First-principles data

We ran DFT-r2SCAN on SnGa3Pt2Li2 [#160] and found that its volume is 15.3 A^3/atom.
We ran r2SCAN+rVV10 on Ni2LaSbO6 [#176] and found that its volume is 13.2 A^3/atom.
When Pd2LaKO4 [#123] is calculated with DFT-r2SCAN, the volume is 14.7 A^3/atom.
When Mn5Br12 [#1] is calculated with r2SCAN+U+rVV10, the volume is 27.5 A^3/atom.
We ran DFT-r2SCAN on Ga2Y [#227] and found that its volume is 19.4 A^3/atom. In the lab, Ga2Y (P6/mmm) shows a volume of 21.10 Å³/atom (diffraction).
When FeCoCa2O6 [#148] is calculated with r2SCAN+U, the volume is 10.6 A^3/atom.
When Ni2FeV [#123] is calculated with DFT-r2SCAN, the volume is 11.3 A^3/atom.
When Rb2MnF5 [Cmc21] is calculated with r2SCAN+U, the volume is 19.1 A^3/atom.
We ran r2SCAN+rVV10 on SnB2H8 [#5] and found that its volume is 9.5 A^3/atom.
When Cs2AgSr2I5 [P4/mmm] is calculated with rev-vdW-DF2, the volume is 46.2 A^3/atom.
When TaCsOF4 [#83] is calculated with r2SCAN+rVV10, the volume is 18.5 A^3/atom.
We ran r2SCAN+rVV10 on PbCdF6 [R-3] and found that its volume is 14.8 A^3/atom.